Simulation summary

| crystal | space group | functional | result | experiment |
|---|---|---|---|---|
| tetragonal LaNiRhIn2 | P4/nmm | r2SCAN | mean Bader charge (La) 1.57 e; mean Bader charge (Ni) -0.72 e; mean Bader charge (Rh) -0.91 e; mean Bader charge (In) 0.03 e | - |
| tetragonal LaPt2GaSi | P4/nmm | r2SCAN | calculated band gap with spin-orbit coupling 0.00 eV | - |
| tetragonal TaW8 | I4/mmm | r2SCAN | shear modulus 149 GPa; Young's modulus 384 GPa; Poisson ratio 0.29; density 18.9 g/cm³; hydrostatic bulk modulus 306 GPa; universal anisotropy index 0.04 | - |
| tetragonal BaAgZnGa2 | I-4m2 | r2SCAN | quadrupole coupling size (Ga) 8.86 MHz; highest NQR line (Ga) 4.46 MHz | - |
| monoclinic Cs2CeBi2S6 | C2/m | r²SCAN+rVV10 | distance to the next valence band 0.40 eV | - |
| monoclinic Sr2CaLaTe4 | P2/m | r²SCAN+rVV10 | field gradient Vzz (Ca) 0.13 ×10²¹ V/m²; field gradient's asymmetry (Ca) 0.85; quadrupole coupling size (Ca) 0.126 MHz; highest NQR line (Ca) 0.025 MHz; field gradient Vzz (La) 0.67 ×10²¹ V/m²; field gradient's asymmetry (La) 0.85 | - |
| tetragonal Sc2Ru5SnB2 | P4/mbm | r2SCAN | absorption of a small sphere in water (400 to 700 nm) 11 μm²/μm³; absorption of a small sphere in water (700 to 1350 nm) 7.8 μm²/μm³ | - |
| tetragonal CuFeCl4 | P-42c | r²SCAN+U+rVV10 shifted to the HSE06 gap | calculated onset above band gap 0.07 eV; onset of direct absorption at 10 per μm 2.11 eV; direct absorption at 589 nm 7.6 per μm; efficiency of an ideal solar cell 0.5 μm thick by direct absorption 20.5 % | - |
| tetragonal Cu12Zn3Ga | P4/mmm | r2SCAN | width of hyperbolic range 0.00 eV; mean interband ε2 from 800 to 2500 nm 14 | - |
| orthorhombic Sc4AuSbO | Cmcm | r2SCAN | nearest neighbours (Sc–O) 2.13 Å; nearest neighbours (Sc–Au) 2.73 Å; nearest neighbours (Sc–Sb) 2.92 Å | - |
| tetragonal Ac3V2N6 | I4/mmm | r2SCAN | interband ε2 (3 eV) 10; interband ε2 (5 eV) 5.8 | - |
| orthorhombic NaIn(TeO3)2 | Pbca | r²SCAN shifted to the HSE06 gap | refractive index at long wavelengths 1.97; electronic permittivity 3.87; refractive index at 589 nm 2.02; birefringence at long wavelengths 0.018; birefringence at 589 nm 0.021; Abbe number 25 | - |
| orthorhombic Y2NiAl2 | Immm | r2SCAN | field gradient Vzz (Y) 2.53 ×10²¹ V/m²; field gradient's asymmetry (Y) 0.34; field gradient Vzz (Ni) 0.89 ×10²¹ V/m²; field gradient's asymmetry (Ni) 0.14; quadrupole coupling size (Ni) 3.47 MHz; highest NQR line (Ni) 1.74 MHz | - |
| Ta2Se | C2/m | HSE06 | calculated band gap 0.00 eV | Ta2Se (P4/nmm): band gap 0 eV (a metal, no gap) |
| monoclinic Hf4Nb2C3S3 | C2/c | r2SCAN | mean Bader basin volume (Hf) 12.0 Å³; mean Bader basin volume (Nb) 13.0 Å³; mean Bader basin volume (C) 13.3 Å³; mean Bader basin volume (S) 20.1 Å³ | - |
| C11H13BrO2Se | Cc | r²SCAN+rVV10 | mean Bader charge (C) 0.14 e; mean Bader charge (H) 0.06 e; mean Bader charge (O) -1.16 e; mean Bader charge (Se) 0.19 e; mean Bader charge (Br) -0.22 e | - |
| C10H14N2O8P2Zn2 | P21/c | r²SCAN+rVV10 | bulk modulus 23 GPa | - |
| orthorhombic LiPd3Al | Cmcm | r2SCAN | field gradient Vzz (Li) -0.01 ×10²¹ V/m²; field gradient Vzz (Al) -0.15 ×10²¹ V/m²; field gradient's asymmetry (Al) 0.19; quadrupole coupling size (Al) 0.532 MHz; highest NQR line (Al) 0.159 MHz | - |
| orthorhombic EuAlF5 | Immm | r²SCAN shifted to the HSE06 gap | onset of direct absorption at 1 per μm 4.27 eV; calculated onset above band gap 1.07 eV; onset of direct absorption at 10 per μm 4.51 eV; direct absorption at 589 nm 0.00 per μm; efficiency of an ideal solar cell 0.5 μm thick by direct absorption 0.1 % | - |
| monoclinic Bi2Cu(SeO3)4 | P21/c | r2SCAN | electron effective mass 21.00 m_e | - |
| orthorhombic LaY2Sn7 | Cmmm | r2SCAN | elastic constant (C11) 106 GPa; elastic constant (C12) 34.0 GPa; elastic constant (C13) 58.1 GPa; elastic constant (C22) 93.2 GPa; elastic constant (C23) 36.1 GPa; elastic constant (C33) 98.9 GPa | - |
| Sr2MgPtO6 | Fm-3m | r2SCAN | nearest neighbours (Pt–O) 1.93 Å; nearest neighbours (Mg–O) 2.01 Å; nearest neighbours (Sr–O) 2.79 Å | - |
| triclinic TlMn(BO3)2 | P-1 | r²SCAN+U shifted to the HSE06 gap | refractive index at 589 nm (at 56° from b) 1.94; refractive index at 589 nm (at 57° from c) 2.09; refractive index at 589 nm (at 20° from a) 2.27 | - |
| Ti6Ir5Pt | C2/m | r2SCAN | mean Bader charge (Ti) 1.50 e; mean Bader charge (Ir) -1.51 e; mean Bader charge (Pt) -1.46 e | - |